Calculations on MgZnPbSnS4 [P2/m] with SevenNet-l3i5 (machine-learned potential) yield a V/N of 21.5 Å^3/atom.

Calculations on LaYAg2 [Amm2] with SevenNet-0 (machine-learned potential) yield a V/N of 26.8 Å^3/atom.

With BLYP+D3, we obtain for HgO [P3221] (biaxial ε∥ = +1.5%, (11-20) plane) a V/N of 16.8 Å^3/atom. Measurements on unstrained HgO (Imm2) find a volume of 16.13 Å³/atom (diffraction).

With r2SCAN, we obtain for InGaNBi [Pm] a V/N of 22.2 Å^3/atom.

Calculations on CaCoCu2O4 [P4/mmm] with r2SCAN (remark: doubtful) yield a V/N of 12.1 Å^3/atom.

With PBEsol, we obtain for wolframite-type InVO4 [P2/c] (biaxial ε∥ = +3%, (001) plane) a V/N of 11.3 Å^3/atom. In experiments on unstrained InVO4 (Cmcm), the volume is 13.53 Å³/atom (diffraction).

Calculations on K2CdGeTe4 [I-4] with rev-vdW-DF2 yield a V/N of 37.3 Å^3/atom.

With rVV10, we obtain for α-N [Pa-3] a V/N of 19.7 Å^3/atom.

With PET-MAD-S 1.6 (machine-learned potential), we obtain for Au7Sn [Fm-3m] a V/N of 18.4 Å^3/atom.

With r²SCAN+rVV10, we obtain for YRu2SiP [I4mm] a V/N of 15.9 Å^3/atom.

With GFN1-xTB (tight binding), we obtain for ordered Sn0.25Si0.75 [P3m1] (at 1 gigapascals) a V/N of 23.8 Å^3/atom.

Calculations on VSe2 [R-3m] with r²SCAN+D3(BJ) yield a V/N of 20.8 Å^3/atom.